First-principles data

When YTe (Fm-3m) is measured, the volume is 28.57 Å³/atom (diffraction).
Task: estimate the DFT (PBE) result for yttrium monotelluride (P6$_3$/mmc, No. 194).
Answer: volume 29.4 A^3/atom

Q: What does DFT (PBE) give for CaTi2Ga4 (I4/mmm)?
A: The formation enthalpy is -0.44 eV per atom.

Q: What does DFT (r2SCAN) give for EuH$_3$Pt (Pm-3m, No. 221) (remark: the magnetic order is undecided)?
A: The net magnetic moment μ is 1.39 μ_B/atom.

Task: estimate the hybrid DFT (HSE06) result for zinc hexafluorostannate (R-3, No. 148).
Answer: calculated E$_g$ 6.36 eV

Q: What does DFT (r2SCAN) give for dipotassium trimolybdate (Fmm2, No. 42)?
A: The net magnetic moment μ is 0.00 μ_B/atom.

Task: estimate the an independent-particle absorption spectrum (r²SCAN, shifted to G0W0's gap) result for hexagonal perovskite Ba$_5$O$_{15}$Ta$_4$ (gap: G0W0, wavelength: 589, thickness: 500).
Answer: calculated optical absorption edge minus bandgap 0.42 eV, n(589 nm) 2.06 and birefringence at a wavelength of 589 nm 0.080

Experiment gives BaTe (Fm-3m) a volume of 42.62 Å³/atom (diffraction).
Task: estimate the r²SCAN+rVV10 result for barium monotelluride (F-43m, No. 216).
Answer: volume 58.8 A^3/atom

Q: What does r²SCAN+D4 give for Se$_2$Te (P-3m1, No. 164)?
A: The calculated ΔE (lowest direct gap − fundamental gap, free-standing 1L) is 0.55 eV, the single-layer E$_{vac}$ − E$_{VBM}$ (E$_{vac}$ − E$_F$ for a metal) is 5.73 eV, the ΔE$_{vac}$ across an isolated layer is 0.00 eV, the calculated band gap increase from bulk to freestanding monolayer is 0.47 eV and the areal magnetization of an isolated monolayer is 0 μB per nm².